Computed values

Formula & Space group & Case & Functional & Remark & Result & experiment \\
\hline
KClF2 & R-3m & Br substituting for Cl, 1 in 8 & AM05 & doubtful: it includes the strain energy of another functional's geometry & energy of substitution -0.37 eV & - \\
beta-quartz GeO₂ & P6₂22, no. 180 & - & PBEsol & - & mean electronic dielectric constant ε∞ 2.776; mean long-wavelength refractive index 1.666; linear birefringence (e-ray index minus o-ray index) 0.011 & GeO2 (P42/mnm): electronic permittivity = 4.4 (along c); GeO2 (amorphous): refractive index = 1.607 (at 589 nm); GeO2 (hexagonal, P3121): size of the birefringence = 0.04 \\